crystal, symmetry, case, method, remark, result, experiment
Ag2CuAl, C2/c, -, PBEsol+D3, -, average DOS within approximately ±0.4 eV of the Fermi level 0.272 states/eV per atom, -
Mg2AuAg, Fm-3m, -, GGA-PBE, -, cell volume per atom 18 A^3/atom, -
VSnS4, -, nanosheet, WC, -, calculated E_g 0.0 eV, -
Ga3P2As, P-4m2, +1.5% uniaxial strain along [100], GGA-PBEsol, -, cell volume per atom 21 A^3/atom, -
ordered Ga0.5Al0.5N, P3m1, -, GGA-PBEsol, without LO-TO splitting, top zone-centre optical mode 699 cm^-1, -
Cu3S4, Fd-3m, -, MACE-MPA-0 (machine-learned potential), -, cell volume per atom 17 A^3/atom, -
cubic perovskite KNiF3, Pm-3m, +1.5% biaxial strain in the (001) plane, vdW-DF-cx, -, magnetization M 0.0 Bohr magnetons per atom, -
ordered Si0.25Ge0.75O2, Immm, -1% biaxial strain parallel to (001), rigid-ion Morse (force field), -, energy relative to the unstrained structure 3.896 meV per atom; average of the two in-plane principal stresses (tension taken as positive) -6.957 GPa, -
YTaO4, P-4m2, under 1.5 GPa, GGA-PBE, -, reciprocal of the direction-averaged inverse hole effective mass 1.312 m0, -
ordered Hf0.5Ti0.5O2, I41md, +2.25% biaxial strain parallel to (001), TPSS, -, CBM effective mass 1.40 m0, -
Nb2VGe2, P4/mbm, -, GGA-PBE, -, a-axis lattice constant 6.672 angstrom; cell length c 3.639 angstrom, -
zincblende Si0.5Sn0.5, -, -, GFN1-xTB (tight binding), -, energy relative to the R-3m phase 132.1 meV per atom, -
AlMoCo4, F-43m, -, GGA-PBEsol, -, average DOS within approximately ±0.2 eV of the Fermi level 1.350 states/eV per atom; degree of spin polarisation around E_F -9.77 %; largest single-site spin moment (m_max) 0.221 μ_B, -
cubic perovskite SrRuO3, -, -, GGA-PBE, not the ground state; doubtful, largest single-site spin moment (m_max) 1.430 μ_B, "SrRuO3 (Pnma): ordered moment = 1.4 μB (for Ru, at a low temperature, by neutron diffraction, on a powder)"
Ti3V2CN4, R3m, under 12 GPa, GGA-PBEsol, -, average DOS within approximately ±0.2 eV of the Fermi level 0.463 states/eV per atom, -
NbMoS2Se2, P-6m2, -, rev-vdW-DF2, -, average DOS within approximately ±0.2 eV of the Fermi level 0.565 states/eV per atom, -